DFT-r2SCAN predicts that Hg substituting for Cu (HgCu) in CuBC<sub>4</sub>N<sub>4</sub> (copper(I) tetracyanoborate) (space group No. 215) (sublattice concentration 1/4) has a calculated largest spacing between adjacent energy levels near the Fermi level of 1.470 eV and a calculated HOMO-LUMO gap of 0.867 eV.
DD-RSH-CAM gives a neutral Pd-on-Hg antisite defect (PdHg) in Hg<sub>2</sub>PdRb<sub>2</sub>Cl<sub>8</sub> (space group No. 12) (calculated in a cell of 26 atoms) a calculated largest spacing between adjacent energy levels near the Fermi level of 5.699 eV and a calculated HOMO-LUMO gap of 5.699 eV.
DFT-HSE06 predicts that Hg substituting for Al in Ca2AlGeP (space group P21/m) (12.5% Hg) has a calculated largest spacing between adjacent energy levels near the Fermi level of 0.386 eV and a calculated HOMO-LUMO gap of 0.000 eV.
DFT (LDA) gives a neutral Si-on-Ge antisite defect (SiGe) in GeSiO<sub>4</sub> (space group No. 113) (calculated in a cell of 24 atoms) a calculated largest spacing between adjacent energy levels near the Fermi level of 3.017 eV and a calculated HOMO-LUMO gap of 3.017 eV.
DFT (LDA) predicts that a neutral Se vacancy (site 1 of 2) in LiAlSe2 (space group Pna21) (32-atom cell) has a calculated largest spacing between adjacent energy levels near the Fermi level of 2.635 eV and a calculated HOMO-LUMO gap of 2.635 eV. When undoped LiAlSe2 (Pna21) is measured, the band gap is 3.6 eV (powder, optical band gap).
OFR2 gives Ga substituting for Al in monoclinic AlNbO4 (space group C2/m) (25% Ga) a calculated largest spacing between adjacent energy levels near the Fermi level of 3.722 eV and a calculated HOMO-LUMO gap of 3.722 eV.
B1WC predicts that Sn substituting for Si (SnSi) in Zn<sub>3</sub>CdSi<sub>2</sub>O<sub>8</sub> (space group No. 44) (sublattice concentration 1/4) has a calculated largest spacing between adjacent energy levels near the Fermi level of 2.871 eV and a calculated HOMO-LUMO gap of 2.871 eV.
DFT-HSE06 predicts that Rb substituting for Na (RbNa) (site 1 of 2) in Na<sub>2</sub>KSbCl<sub>6</sub> (space group No. 146) (sublattice concentration 1/8) has a calculated largest spacing between adjacent energy levels near the Fermi level of 4.500 eV and a calculated HOMO-LUMO gap of 4.500 eV.
DD-r2SCANH predicts that a neutral Mn-site vacancy (VMn) in CsMnBr<sub>3</sub> (cesium manganese bromide) (space group No. 194) (calculated in a cell of 30 atoms) (remark: not the ground state) has a calculated largest spacing between adjacent energy levels near the Fermi level of 3.446 eV, a calculated HOMO-LUMO gap of 1.846 eV, a net spin magnetization integrated over the cell of 23 μ_B and a maximum spin magnetic moment on a single atom of 4.601 μ_B.
DFT-HSE06 predicts that a neutral Se-site vacancy (VSe) (site 1 of 3) in Ga<sub>2</sub>ZnSSe<sub>3</sub> (space group No. 1) (calculated in a cell of 35 atoms) has a calculated largest spacing between adjacent energy levels near the Fermi level of 2.609 eV and a calculated HOMO-LUMO gap of 2.609 eV.
DFT-HSE06 gives N substituting for O in CoB2SnO6 (space group R-3) (1 in 18) (remark: doubtful) a calculated largest spacing between adjacent energy levels near the Fermi level of 2.595 eV.
HISS gives NaSeAsS (space group No. 9) a calculated largest spacing between adjacent energy levels near the Fermi level of 1.871 eV and a calculated HOMO-LUMO gap of 1.871 eV.